First-principles data

[PET-OMat-S (machine-learned potential)] Sr2TiNbO6 (P4/mmm), biaxially strained by -2% in the (001) plane: strain energy Es = 12.42 meV per atom, average in-plane stress (σxx + σyy)/2 (tensile > 0) = -8.033 GPa
[DFT-r2SCAN] KI (Fm-3m), -0.5% uniaxial strain along [110]: theoretical lowest direct bandgap = 4.620 eV [experiment: unstrained KI (Fm-3m): band gap 6.3 eV]
[HSE06@PBE] lithium indate (P3m1), lattice parameters set to LiGaO2 values: theoretical energy band gap = 1.94 eV [experiment: LiInO2 (I41/amd): optical gap 4.0 eV (from a Tauc plot, at an unstated temperature, by diffuse reflectance, on a powder)]
[PET-OMAD-S+D3(BJ) (machine-learned potential)] Cd2STe (P3m1), -0.5% axial strain in the [11-20] direction: average volume per atom = 28.2 A^3/atom
[DFT-PBE] ZrW (Cmmm), lattice parameters set to ZrTa values: mean density of states in a window of roughly ±0.2 eV centred on EF = 1.351 states/eV per atom, ⟨vF⟩ = 4.680 10⁵ m/s
[SevenNet-0 (machine-learned potential)] AlIn3As4 (P-43m), strained +4.5% in shear between [110] and [001]: strain energy Es = 4.310 meV per atom, shear stress component = 1.085 GPa
[rVV10] Ge2Ga2O5 (P-3m1): mh* (harmonic average over directions) = 0.966 mₑ
[HSE06@PBE] CaZn2As2 (P-3m1): theoretical lowest direct bandgap = 1.192 eV
[PET-OMAD-S (machine-learned potential)] KNbH3 (Pm-3m), -2% biaxial strain in the (111) plane: average volume per atom = 12.0 A^3/atom
[DFT-PBE] HfSiN2 (P4/mmm): theoretical energy band gap = 0.00 eV
[DFT-r2SCAN] InAl2P3 (P3m1): mh* (harmonic average over directions) = 0.328 mₑ
[DFT-PBEsol] Nb4CN3 (Cmmm): average volume per atom = 10.6 A^3/atom
[DFT-PBEsol] AlGaMgO4 (R3m), biaxially strained by +2.4% in the (11-20) plane: CBM effective mass = 0.30 mₑ
[DFT-PBE] SiGe (P-6m2), biaxially strained by -0.5% in the (10-10) plane (remark: without LO-TO splitting): ω_max(Γ) = 459 1/cm [experiment: Si0.5Ge0.5 (diamond-type random alloy, Fd-3m): highest zone-centre phonon 490 cm⁻¹ (film, 300 K, Raman scattering)]
[DFT-r2SCAN] In2GaAlSe6 (Cm): theoretical lowest direct bandgap = 1.249 eV
[DFT-PBE] In2Ga2Sb3P (R3m), +4.5% axial strain in the [11-20] direction: σ_uniaxial (tensile > 0) = 2.328 GPa
[HSE06+D3(BJ)] wurtzite GaN (P63mc): theoretical lowest direct bandgap = 2.977 eV [experiment: band gap 3.4 eV (wurtzite, optical)]
[DFT-r2SCAN] indium sesquioxide (C2/m), biaxially strained by -2% in the (100) plane: CBM effective mass = 0.19 mₑ [experiment: unstrained In2O3 (cubic, Ia-3): electron mass 0.3 m_e]
[optB88-vdW] WMo2ReSe8 (Pmm2), biaxially strained by -2% in the (010) plane: average volume per atom = 20.8 A^3/atom
[DFT-r2SCAN] Pb2SiC2 (R3m) (remark: doubtful): mean density of states in a window of roughly ±0.2 eV centred on EF = 0.289 states/eV per atom
[rev-vdW-DF2] W2SSeTe2 (P3m1): theoretical energy band gap = 0.37 eV
[PET-MAD-S 1.6 (machine-learned potential)] Sn2Si5C2Ge5 (R3m): average volume per atom = 19.8 A^3/atom
[DFT-PBEsol] diarsenic trisulfide, nanosheet, ΔL/L0 = +2% along the in-plane direction orthogonal to a shortest lattice vector, other dimensions clamped: average nearest-neighbor distance ⟨dNN⟩ = 2.273 angstrom, vertical height h between the lowest and highest atoms = 2.692 angstrom, shortest center-to-vertex distance in the S coordination polyhedron = 2.261 angstrom, distance from S to its farthest first-shell neighbor = 2.319 angstrom
[SevenNet-l3i5 (machine-learned potential)] hexagonal YPdAl: average volume per atom = 20.2 A^3/atom